tetragonal PbTiO3 (+3.6% uniaxial deformation along [001]) was studied in DFT-PBEsol (remark: doubtful: it relaxed to a cell whose proportions differ from the given one's by over 8%), where its V/N equals 13.0 Å^3/atom. Measurements on unstrained PbTiO3 (P4mm) find a volume of 12.63 Å³/atom (diffraction).
MoVS2Se2 [P-6m2, #187] (at the lattice parameters of MoReS2Se2) was studied in PBE+D3(BJ), where its electronic density of states near the Fermi level (within about 0.2 eV) equals 0.417 states/eV per atom, its electron spin polarization in an energy window around E_F equals -48.83 % and its maximum spin magnetic moment on a single atom equals 0.675 Bohr magnetons.
Within DFT-PBE, In3ScO6 [R3, #146] (at the lattice parameters of In3GaO6) is found to have a theoretical energy band gap of 2.30 eV.
Within DFT-PBEsol, rhombohedral LiNbO3 [R3c, #161] is found to have a theoretical energy band gap of 3.49 eV. In experiments on it, the optical gap is 3.81 eV (powder, direct allowed Tauc fit, UV-Visible Tauc plot).
YSc2GaN4 [R3m, #160] was studied in DFT-PBE, where its hole effective mass m_h* harmonically averaged over directions equals 0.659 m_0, its Voigt–Reuss–Hill shear modulus equals 86.44 GPa, its isotropic Young's modulus in the Voigt–Reuss–Hill (VRH) scheme equals 224.2 GPa, its C11 equals 342.5 GPa and its C12 equals 124.5 GPa.
scrutinyite (PbO2) ((100)-plane biaxial strain: -1%) was studied in PET-OMAD-S+D3(BJ) (machine-learned potential), where its lowest optical-branch frequency at the BZ center (negative for an imaginary mode) equals 63.63 1/cm.
SnHfSiO6 [P2] (-1% uniaxial strain along [010]) was studied in DFT-PBEsol, where its V/N equals 20.0 Å^3/atom.
NaBiHf2O6 [R3, #146] was studied in DFT (r2SCAN), where its CBM effective mass equals 0.58 m_0.
LiNiO6I [P312, #149] was studied in PW91, where its V/N equals 11.6 Å^3/atom.
Fe2Pt3Ni3 [Cmmm, #65] (under 20 GPa pressure) was studied in PW91, where its net spin moment equals 1.14 μ_B/atom.
Within MACE-MPA-0+D3(BJ) (machine-learned potential), Sr2ZrO4 [Pbam, #55] ((010)-plane biaxial strain: +1%) is found to have a V/N of 15.2 Å^3/atom.
TiSn3O8 [P2, #3] was studied in DFT-PBEsol, where its V/N equals 11.5 Å^3/atom.
InScN2 [P4/mmm, #123] was studied in r2SCAN+rVV10, where its V/N equals 12.0 Å^3/atom.
Ruddlesden-Popper Sr3Mo2O7 [I4/mmm] (-2% biaxial strain in the (001) plane) was studied in DFT-PBE (remark: doubtful), where its elastic strain energy equals 11.47 meV/atom.
Within SevenNet-l3i5 (machine-learned potential), AlGaP2 [P4/mmm] is found to have a Voigt–Reuss–Hill shear modulus of 43.94 GPa, an isotropic Young's modulus in the Voigt–Reuss–Hill (VRH) scheme of 114.0 GPa, a C11 of 149.0 GPa, a C12 of 86.42 GPa, a C13 of 44.29 GPa and a C33 of 193.0 GPa.
Within GLLB-SC, Ge2SSe [P2_1/m, #11] (+1.5% uniaxial deformation along [010]) is found to have a hole effective mass m_h* harmonically averaged over directions of 0.511 m_0.
Within DFT-PBEsol, SnSi2Ge3 [Cm] (remark: doubtful: it includes the strain energy of another functional's geometry) is found to have a heat of formation of 0.06 eV/atom.
Pb2SeTe [R-3m, #166] was studied in DFT-PBEsol, where its theoretical lowest direct band-gap energy E_dir equals 0.554 eV. As measured, PbSe0.5Te0.5 (alloy, Fm-3m) has a band gap of 0.3 eV (300 K, optical gap).
Within PET-MAD-S 1.6 (machine-learned potential), an ultrathin sheet of TaS2 (in-plane strain: +1.5%, biaxial) is found to have an elastic strain energy of 5.630 meV/atom and a mean normal membrane stress (tension positive) of 1.849 N/m.
In2Ga3AlN6 [P3m1, #156] was studied in SevenNet-0+D3(BJ) (machine-learned potential) (remark: without LO-TO splitting), where its maximum zone-center phonon frequency (no LO-TO splitting) equals 729 1/cm.
Within DFT-PBEsol, an ultrathin sheet of NaGaSSe is found to have an electronic density of states near the Fermi level (within about 0.2 eV) of 1.143 states/eV per atom.
HfZrO4 [P21/c] was studied in revPBE, where its theoretical energy band gap equals 3.82 eV.
Within DFT-PBE, Li2BC2 [I4/mmm, #139] is found to have a V/N of 9.9 Å^3/atom.
Within PBE+D3(BJ), Mg2Sn3O5 [I-4m2, #119] (at the lattice parameters of Mg2Zn3O5) is found to have an electronic density of states near the Fermi level (within about 0.2 eV) of 0.277 states/eV per atom.
Cu2AsBr [P3m1, #156] (-1.5% uniaxial deformation along [11-20]) was studied in SevenNet-0 (machine-learned potential), where its V/N equals 20.6 Å^3/atom.
Ti8C5 [R-3m] (-0.5% biaxial strain in the (11-20) plane) was studied in PET-OMat-S (machine-learned potential), where its elastic strain energy equals 0.681 meV/atom and its ⟨σ_∥⟩ (tension positive) equals -1.774 GPa.
PdNiGe2 [Pmn2_1, #31] (biaxially strained by -2.4% in the (010) plane, cell otherwise fixed) was studied in DFT-PBE, where its theoretical energy band gap equals 0.00 eV.
Within DFT-PBEsol, WGeSi [I4mm] is found to have a K_0 of 216 GPa.
Within DFT-PBE, NbWSi4 [C2/m] (+1.5% biaxial strain in the (100) plane) is found to have a lattice parameter a of 8.641 Å, a unit-cell edge length b of 3.305 Å, a unit-cell edge length c of 6.614 Å, a volumetric mass density of 7.397 g/cm³, an avg. NN distance r_NN of 2.654 Å and a shortest center-to-vertex distance in the Si coordination polyhedron of 2.646 Å.
Within SCAN, Ti6InSb [P-6m2, #187] (under 7.5 GPa pressure) is found to have an electronic density of states near the Fermi level (within about 0.2 eV) of 0.962 states/eV per atom.
SeBr [Aea2] was studied in rev-vdW-DF2, where its V/N equals 28.6 Å^3/atom. In experiments on SeBr (Aea2), the volume is 31.48 Å³/atom (diffraction).
Within PBE+D3(BJ), W3MoSe8 [Imm2, #44] ((010)-plane biaxial strain: -1.5%) is found to have a hole effective mass m_h* harmonically averaged over directions of 0.968 m_0, an elastic strain energy of 6.774 meV/atom and a ⟨σ_∥⟩ (tension positive) of -3.653 GPa.